DFT results

orthorhombic ordered Ba₀.₅Sr₀.₂₅Ca₀.₂₅ in Cmmm, orthorhombic was studied in rSCAN, where its DOS within ~0.2 eV of EF equals 1.206 states/eV per atom.
tetragonal AgVZr in P4/nmm, tetragonal was studied in GGA-PBEsol, where its DOS within ~0.2 eV of EF equals 0.808 states/eV per atom, its polycrystalline shear modulus in the Voigt-Reuss-Hill approximation equals 34.80 GPa, its isotropic Young's modulus in the Voigt–Reuss–Hill (VRH) scheme equals 95.62 GPa, its elastic stiffness constant C11 equals 180.6 GPa, its elastic stiffness constant C12 equals 95.23 GPa and its elastic stiffness constant C13 equals 106.8 GPa.
rhombohedral La₂Ge₂Se in R3̄m, rhombohedral was studied in GGA-PBEsol, where its DOS within ~0.2 eV of EF equals 0.365 states/eV per atom.
α-Ti in P6₃/mmc, hexagonal was studied in vdW-DF-cx, where its DOS within ~0.2 eV of EF equals 1.102 states/eV per atom, its Fermi velocity averaged over the Fermi surface equals 2.759 10⁵ m/s, its direction-averaged Drude plasma frequency equals 3.938 eV, its ab-plane unscreened plasma frequency equals 3.914 eV, its bare c-axis plasma frequency ωp,c equals 3.984 eV and its direction-averaged resistivity scaling figure of merit (ρ0λ) equals 11.49 10⁻¹⁶ Ω m². When it is measured, the plasma energy is 2.52 eV (Drude fit by eye to infrared optical constants).
tetragonal AgNiCaSi₂ in I4̄m2, tetragonal (with the lattice vectors of CaNiCuSi₂) was studied in r²SCAN, where its DOS within ~0.2 eV of EF equals 0.468 states/eV per atom.
Within OFR2, 3R-NbS₂ (ε_biax = -1% in the (0001) plane) is found to have a DOS within ~0.2 eV of EF of 0.913 states/eV per atom and a Fermi velocity averaged over the Fermi surface of 2.225 10⁵ m/s.
Within AM05, RhAl3 in C2/c is found to have a DOS within ~0.2 eV of EF of 0.396 states/eV per atom.
Within r²SCAN, rhombohedral In₂Pd in R3̄m, rhombohedral (with the lattice vectors of AgIn₂) is found to have a DOS within ~0.2 eV of EF of 0.403 states/eV per atom and a Fermi velocity averaged over the Fermi surface of 9.030 10⁵ m/s.
Within r2SCAN+SOC, NiAs-type NbS in P6₃/mmc, hexagonal (ε_[11̄00] = +1%, uniaxial) is found to have a DOS within ~0.2 eV of EF of 0.646 states/eV per atom, a Fermi velocity averaged over the Fermi surface of 5.342 10⁵ m/s, an E_strained − E_unstrained of 0.720 meV per atom and a uniaxial stress (tension positive) of 1.692 GPa.
Within optB88-vdW, tetragonal ZnMoTiHf in P4mm, tetragonal is found to have a DOS within ~0.2 eV of EF of 0.926 states/eV per atom and a Fermi velocity averaged over the Fermi surface of 3.308 10⁵ m/s.
Within GGA-PBEsol, trigonal Zn₂AgAu₂La in P3̄m1, trigonal is found to have a DOS within ~0.2 eV of EF of 0.529 states/eV per atom, a polycrystalline shear modulus in the Voigt-Reuss-Hill approximation of 28.01 GPa, an isotropic Young's modulus in the Voigt–Reuss–Hill (VRH) scheme of 76.68 GPa, an elastic stiffness constant C11 of 161.4 GPa, an elastic stiffness constant C12 of 86.20 GPa and an elastic stiffness constant C13 of 72.62 GPa.
cubic Cr₄NbHf in F4̄3m, cubic (+3% biaxial strain in (110), no Poisson relaxation) was studied in r²SCAN, where its DOS within ~0.2 eV of EF equals 0.591 states/eV per atom, its E_strained − E_unstrained equals 37.26 meV per atom and its half-trace of the in-plane stress tensor (compression negative) equals 13.06 GPa.